{"formula": "rhombohedral ordered Hf0.5Zr0.5C", "sg": "R-3m", "case": "substitutional Y impurity at the Zr site (YZr), +1% equibiaxial strain in (0001) ∥ cubic {111}, replacing 1 in every 8", "xc": "DFT-LDA", "remark": "doubtful: it includes the strain energy of another functional's geometry", "substitution energy [eV]": 1.63}
{"formula": "1T-TiS2", "case": "substitutional N impurity at the S site (NS), biaxial ε∥ = +1.5% on (0001), doping level 1/18", "xc": "PBE+D3(BJ)", "substitution energy [eV]": 1.23}
{"formula": "orthorhombic Nb2CN", "sg": "Imm2", "case": "(100) surface plane, d_slab = 6.0 Å", "xc": "DFT (PBE)", "surface energy σ [J m⁻²]": 2.65}
{"formula": "rhombohedral ordered Sn0.5Ge0.5", "sg": "R-3m", "case": "(0001) surface plane, d_slab = 14.3 Å, hydrogen termination", "xc": "DFT (PBEsol)", "remark": "doubtful: it includes the strain energy of another functional's geometry", "excess energy per unit surface area vs. the bulk and free H2 molecules [J m⁻²]": 0.435}
{"formula": "zinc blende AlP", "measured": "electronic permittivity 7.56, refractive index 3 (zincblende, at 500 nm)", "xc": "DFT-LDA", "mean electronic dielectric constant ε∞": 8.322, "n_avg (long-wavelength limit, mean over directions)": 2.885, "double refraction (ne − no)": 0.000}
{"formula": "trigonal GaAl5P3As3", "sg": "P3m1", "xc": "DFT (PBEsol)", "Hill shear modulus [GPa]": 43.30, "isotropic Young's modulus in the Voigt–Reuss–Hill (VRH) scheme [GPa]": 109.8, "elastic stiffness coefficient c11 [GPa]": 145.2, "elastic stiffness coefficient c12 [GPa]": 50.41}
{"formula": "InGa3Se4", "sg": "P3m1", "case": "neutral In vacancy, under -1% of biaxial strain in the (0001) plane, 32-atom cell", "xc": "PBE+D3(BJ)", "remark": "doubtful: the moment doesn't fit the electron count, so bands are partly filled on this k-mesh", "total magnetization of the cell [μ_B]": 0.778, "maximum site-projected spin moment [μ_B]": 0.163}
{"formula": "wurtzite GaAs", "sg": "P63mc", "case": "(10-10) surface, 7.0 Å film", "measured": "GaAs (F-43m): ionisation energy 5.47 eV (vacuum-cleaved surface)", "xc": "HSE06@PBE", "ionization potential (IP) [eV]": 5.35}
{"formula": "rock salt GdS", "case": "(110) surface plane, d_slab = 7.8 Å", "xc": "DFT (r2SCAN)", "remark": "not the ground state", "work function φ [eV]": 2.95}
{"formula": "rhombohedral ordered Sc0.5In0.5N", "sg": "R-3m", "case": "(11-20) surface plane, d_slab = 9.9 Å", "xc": "DFT (PBEsol)", "ionization potential (IP) [eV]": 4.33}
{"formula": "orthorhombic TiNiGe", "sg": "Pnma", "case": "(010) surface plane, d_slab = 3.8 Å", "xc": "DFT (PBEsol)", "remark": "doubtful: it includes the strain energy of another functional's geometry", "surface energy σ [J m⁻²]": 2.25}
{"formula": "tetragonal NbRu2Al", "sg": "P4/mmm", "xc": "DFT (PBE)", "elastic stiffness coefficient c13 [GPa]": 141.7, "elastic stiffness coefficient c33 [GPa]": 397.3, "elastic stiffness coefficient c44 [GPa]": 99.54, "Poisson's ratio (Voigt–Reuss–Hill average)": 0.286, "isotropic aggregate VP [km/s]": 6.387, "transverse acoustic velocity vT in polycrystalline form [km/s]": 3.494}
{"formula": "orthorhombic LiAgF2", "sg": "Pmn2_1", "case": "(110) surface plane, d_slab = 8.5 Å", "xc": "DFT-LDA", "remark": "doubtful: it includes the strain energy of another functional's geometry", "surface energy σ [J m⁻²]": 0.23}
{"formula": "HfZr2TiS8", "case": "2D sheet", "xc": "SCAN", "E_vac − E_CBM [eV]": 5.50}
{"formula": "monoclinic SnPtS2Se2", "sg": "P2/m", "xc": "DFT-LDA", "mean atomic volume [A^3/atom]": 21.3}
{"formula": "3R-MoS2", "sg": "R3m", "case": "2D sheet, thickness of 4 layers", "measured": "MoS2 (2H monolayer, P63/mmc): ionisation energy 6.02 eV (monolayer, UPS)", "xc": "PBE+D3(BJ)", "remark": "doubtful", "ionization potential (IP) [eV]": 5.06}
{"formula": "orthorhombic In2GaP2As", "sg": "Imm2", "case": "(010) surface plane, d_slab = 18.4 Å", "xc": "rev-vdW-DF2", "remark": "doubtful: it includes the strain energy of another functional's geometry", "surface energy σ [J m⁻²]": 0.77}
{"formula": "orthorhombic PdNiGeSi", "sg": "Pmc2_1", "case": "(010) surface plane, d_slab = 18.2 Å", "xc": "DFT (PBE)", "density of states within about 0.2 eV of the Fermi energy [states/eV per atom]": 0.381}
{"formula": "Mg2ZnO3", "case": "slab cut parallel to the (001) plane, ~9 Å thick ({110} of the parent cubic lattice)", "xc": "hybrid DFT (HSE06)", "calculated min. direct gap [eV]": 2.751}
{"formula": "monoclinic ordered Hf0.5Ti0.5O2", "sg": "P2/c", "case": "(001) surface plane, d_slab = 10.1 Å", "xc": "WC", "ionization potential (IP) [eV]": 5.88}
{"formula": "PdSeS", "sg": "P21/c", "case": "neutral H interstitial, 24-atom cell", "xc": "rVV10", "displacement d_max of the most displaced host atom [Å]": 0.180}
{"formula": "orthorhombic RuIr3O8", "sg": "Cmmm", "case": "substitutional Sb impurity at the Ir site (SbIr) (site 2 of 2), 1/6 substitution", "xc": "DFT (PBE)", "density of states within about 0.4 eV of the Fermi energy [states/eV per atom]": 0.452}
{"formula": "orthorhombic W3VS8", "sg": "Pmm2", "xc": "DFT (r2SCAN)", "density of states within about 0.4 eV of the Fermi energy [states/eV per atom]": 0.218}
{"formula": "tetragonal WGe2", "sg": "I4/mmm", "case": "(001) surface plane, d_slab = 12.3 Å", "xc": "DFT (PBE)", "surface energy σ [J m⁻²]": 1.46}